## B2 FeRh [Pm-3m, cubic], (110) facet, 10.6 Å film
PBEsol results
magnetic moment: 2.1 μ_B/atom

## Al2Ge2O7 [C2/c], (001) surface, 4.6 Å film
PBE0@PBE results
CBM depth below vacuum: 2.5 eV

## PbZnS2 [R-3m], In substituting for Pb, under -4.5% of biaxial strain in the (0001) plane (on the ordered crystal's own axes), 1 in 8
rev-vdW-DF2 results
energy of substitution: 0.2 eV

## Al3P2As [I-4m2, tetragonal], (100) facet, 3.9 Å film
r2SCAN+D3(BJ) results
remark: doubtful: it includes the strain energy of another functional's geometry
E_surf: 0.9 J/m2

## CdBiS2Br [C2/m, monoclinic], (100) facet, 13.3 Å film
PBE results
E_surf: 0.3 J/m2

## β-MoGe2, (101) facet, 12.4 Å film
PBE results
E_surf: 1.5 J/m2

## CdHg5S5Se [P3m1, trigonal]
MACE-MPA-0 (machine-learned potential) results
second-order elastic constant C44: 11.70 GPa
Poisson's ratio ν_H in the Hill approximation: 0.362

## ordered Sn0.5Ge0.5Te [R3m, rhombohedral], (11-20) facet, 8.6 Å film
PBE results
theoretical E_gap: 0.4 eV

## TiMo3N2 [Imm2, orthorhombic], (010) facet, 8.4 Å film
r²SCAN results
electronic DOS in a window of about ±0.2 eV centered on the Fermi energy: 0.549 states/eV per atom

## Ge3SSeTe [Cm], neutral Te interstitial, under -1.5% of biaxial strain in the (11-20) plane, 24-atom cell, from the pure elements
PBE results
formation energy: 2.2 eV

## monoclinic Ga2O3, (100) facet, 11.9 Å film
PBEsol results
CBM depth below vacuum: 4.9 eV
experiment: electron affinity 4 eV (single crystal, (100) face, photoemission spectroscopy)

## ordered CdSe0.5Te0.5 [P3m1, trigonal], (11-20) facet, 6.8 Å film
PBE results
⟨d_NN⟩: 2.674 Å
vertical distance between the film's topmost and bottommost nuclei: 5.057 Å
separation of the closest pair of atoms: 2.600 Å

## monoclinic ZrO2, (010) facet, 7.8 Å film
LDA results
E_surf: 2.8 J/m2
experiment: ZrO2 (monoclinic, P21/c): mean surface energy 3.4 J/m² (surface enthalpy, anhydrous surface, averaged over facets, calorimetry on nanoparticles)

## PtTe [R-3m, rhombohedral]
PW91 results
remark: doubtful: it includes the strain energy of another functional's geometry
ΔE_f: -0.2 eV/atom

## AgCu6 [C2/m], (001) surface, 5.7 Å film
PBEsol results
E_surf: 2.0 J/m2

## HfPtS2Se2 [Pm, monoclinic], point defect Pt_{Hf}⁰, 24-atom cell
HSE06@PBE results
theoretical largest gap near E_F: 1.199 eV
theoretical energy gap between occupied and unoccupied states: 1.199 eV

## InAl2P3 [P3m1], neutral Al vacancy (site 2 of 2), 24-atom cell
PBE+D3 results
largest single-site spin moment (m_max): 0.179 μ_B

## ordered Hf0.5Ti0.5O2 [P-42_1m, tetragonal], (100) facet, 7.0 Å film
LDA results
E_surf: 1.4 J/m2

## IrAsI [P3m1, trigonal], 2D slab, 2 layers
PBE+D3(BJ) results
remark: doubtful
WF: 4.3 eV

## Ti2CS MAX phase, (11-20) facet, 7.9 Å film
r²SCAN results
E_surf: 2.4 J/m2

## 4H-GaSe, 2D slab, 1 layer
rev-vdW-DF2 results
cleaving energy: 0.2 J/m2

## fcc Ti
revPBE results
electronic DOS in a window of about ±0.4 eV centered on the Fermi energy: 1.695 states/eV per atom

## YPaO4 [I4_1/amd, tetragonal], (110) facet, 3.8 Å film
r2SCAN0 results
CBM depth below vacuum: 1.1 eV

## BaSrZnWO6 [F-43m, cubic]
PBEsol results
ΔE_f: -2.6 eV/atom